Calculated properties

## monoclinic KMnVO4 (#7)
r²SCAN+U results
site magnetic moment (max.): 3.98 μB
Js: 0.00 T
ferromagnetic stabilization energy relative to the lowest competing magnetic order: -5.6 meV per magnetic atom

## orthorhombic RbAu3S2 (#63)
r²SCAN+rVV10 results
atomic volume: 28.9 Å3/atom

## K3Ag3F13 (P1)
r²SCAN+rVV10 results
E_f: -1.83 eV/atom

## YF3 (Cmcm)
PBE results
E_f: -4.08 eV/atom
expt.: YF3 (Pnma): formation enthalpy -1718.8 kJ/mol (298 K)

## KAuTe2 (C2/m)
HSEsol results
atomic volume: 35.4 Å3/atom

## PtO (P42/mmc)
r²SCAN results
atomic volume: 12.9 Å3/atom
expt.: volume 12.34 Å³/atom (diffraction)

## orthorhombic UMn2P2 (#62)
r²SCAN results
site magnetic moment (max.): 3.21 μB
Js: 0.00 T
absolute spin polarisation at the Fermi level: 0.0 %

## K2Au3Tl (Pmma)
PBE results
atomic volume: 29.7 Å3/atom